Simulation summary

In4Se3 (space group Pnnm) by r2SCANh -> volume 28.7 Å³/atom
Bi2OS2 (space group P4/nmm) by HSE06+D3 -> volume 20.8 Å³/atom
PmZn3 (space group P63/mmc) by DFT (r2SCAN) -> volume 19.5 Å³/atom
hcp elemental magnesium (space group P63/mmc) by DFT (r2SCAN) -> volume 22.6 Å³/atom; vs experiment: volume = 23.24 Å³/atom (diffraction)
Ni4AlSi3 (space group R3) by DFT (r2SCAN) -> volume 11.2 Å³/atom
V4W3Al (space group Im-3m) by DFT (r2SCAN) -> volume 14.3 Å³/atom
Sr6Nb2O11 (space group P1) by hybrid DFT (HSE06) -> volume 15.4 Å³/atom
Cu2MgSiS4 (space group Pmn21) by r2SCAN+rVV10 -> volume 18.4 Å³/atom; vs experiment: volume = 18.83 Å³/atom (293 K, diffraction)
PuNiIn5 (space group P4/mmm) by DFT (r2SCAN) -> volume 22.5 Å³/atom
Bi4O4Se3 (space group Cm) by DFT (r2SCAN) -> volume 19.9 Å³/atom
RbPd2Tl9 (space group P6/mmm) by DFT (r2SCAN) -> volume 29.2 Å³/atom
dithorium oxide phosphate (space group Cmce) by DFT (r2SCAN) -> volume 16.6 Å³/atom
Ni7Zn2Ga3 (space group Fmmm) by DFT (r2SCAN) -> volume 11.5 Å³/atom
Rb2OsO5 (space group I4mm) by DFT (r2SCAN) -> volume 20.2 Å³/atom
bismuth copper selenium oxide (space group P4/nmm) by DFT (r2SCAN) -> volume 17.3 Å³/atom
cadmium(II) telluride by B3LYP -> volume 37.3 Å³/atom; vs experiment: volume = 34.01 Å³/atom (diffraction)
ordered PtSe0.5S0.5 (space group P-4m2) by DFT (r2SCAN) -> volume 20.1 Å³/atom
Gd7Ti8O26 (space group P1) by r2SCAN+U -> volume 13.0 Å³/atom
SrErAl3SiO3N4 (space group P63mc) by r2SCANh -> volume 12.2 Å³/atom
NbNi5Cu2 (space group I4/mmm) by DFT (r2SCAN) -> volume 11.5 Å³/atom
Hg3SeS2 (space group C2) by hybrid DFT (HSE06) -> volume 28.1 Å³/atom
Mn5PdS8 (space group F-43m) by r2SCANh -> volume 18.6 Å³/atom
strontium monoxide (space group Pm-3m) by DFT (r2SCAN) -> volume 14.9 Å³/atom; vs experiment: SrO (Fm-3m): volume = 17.01 Å³/atom (diffraction)
BaAg3In3 (space group Pmmn) by r2SCAN+rVV10 -> volume 24.2 Å³/atom
Sc2GeI2 (space group R-3m) by r2SCAN+D4 -> volume 28.6 Å³/atom
Sc3Mg4Al (space group Im-3m) by DFT (r2SCAN) -> volume 22.2 Å³/atom
In2(CN2)3 (space group R-3c) by DFT (r2SCAN) -> volume 14.1 Å³/atom
Y3Zr2N4 (space group P-3m1) by DFT (r2SCAN) -> volume 15.2 Å³/atom
AgZn2GaSe4 (space group I-42m) by r2SCAN+rVV10 -> volume 23.4 Å³/atom
HgSnTeO6 (space group P-31c) by DFT (r2SCAN) -> volume 13.3 Å³/atom
Ba4Zr3O10 (space group I4/mmm) by r2SCAN+rVV10 -> volume 15.6 Å³/atom
Zn4(P2S6)3 (space group C2/m) by r2SCAN+rVV10 -> volume 22.4 Å³/atom; vs experiment: volume = 22.62 Å³/atom (diffraction)